ClNa3O4W (P4/nmm, No. 129) by r2SCAN → a-axis length 7.466 Å, c-axis length 5.310 Å [experiment: a = 7.518, c = 5.36 Å (293 K, diffraction)]
2H-SnS2 (P-3m1) by r2SCAN → a-axis length 3.677 Å, c-axis length 6.280 Å [experiment: a = 3.646, c = 5.88 Å (CdI2 type)]
rock-salt BaTe (Fm-3m, No. 225) by r2SCAN → a-axis length 7.082 Å [experiment: a = 7 Å (cF8)]
O4VYb (I41/amd, No. 141) by PBE+U → a-axis length 7.143 Å, c-axis length 6.302 Å [experiment: a = 7.043, c = 6.248 Å (zircon)]
Ca2N (R-3m, No. 166) by MS2 → a-axis length 3.592 Å, c-axis length 19.210 Å [experiment: a = 3.624, c = 19.1 Å (powder diffraction)]
Bi2Br9Cs3 (P-3m1, No. 164) by r2SCAN → a-axis length 8.040 Å, c-axis length 9.943 Å [experiment: a = 7.969, c = 9.858 Å (trigonal (I), 300 K, powder XRD)]
tetragonal BiOI (P4/nmm) by HSE06+D3 → a-axis length 3.945 Å, c-axis length 8.944 Å [experiment: a = 3.985, c = 9.129 Å (PbFCl type)]
C15 Al2Yb by BEEF-vdW → a-axis length 7.883 Å [experiment: a = 7.88 Å (MgCu2 type (C15))]
diamond-cubic Ge (Fd-3m) by r2SCAN → a-axis length 5.676 Å [experiment: a = 5.658 Å (cubic)]
Ge3NiY (Cmmm, No. 65) by vdW-DF3-opt2 → a-axis length 4.085 Å, lattice constant b 21.547 Å, c-axis length 4.071 Å [experiment: a = 4.06, b = 21.529, c = 4.063 Å (SmNiGe3-type orthorhombic, powder XRD, on the paper's own axes)]
frohbergite (FeTe2) by optB86b-vdW → a-axis length 5.237 Å, lattice constant b 6.229 Å, c-axis length 3.867 Å [experiment: a = 5.26 Å (ε, oP6, on the paper's own axes)]
A15 Cr3Ga by r2SCAN → a-axis length 4.864 Å [experiment: a = 4.64 Å (Cr3Si type)]
LaNi (Cmcm, No. 63) by PBEsol → a-axis length 3.787 Å, lattice constant b 10.678 Å, c-axis length 4.286 Å [experiment: a = 3.907, b = 10.81, c = 4.396 Å (on the paper's own axes)]
Heusler InPd2Zr by optB88-vdW → a-axis length 6.616 Å [experiment: a = 6.569 Å (polycrystal, 295 K, powder X-ray diffraction)]
cubic O3Tl2 by MS2 → a-axis length 10.613 Å [experiment: a = 10.57 Å (D5_3 (bixbyite type))]
orthorhombic CaCl2 (Pnnm, No. 58) by r2SCAN → a-axis length 6.286 Å, lattice constant b 6.490 Å, c-axis length 4.166 Å [experiment: a = 6.24, c = 4.2 Å (on the paper's own axes)]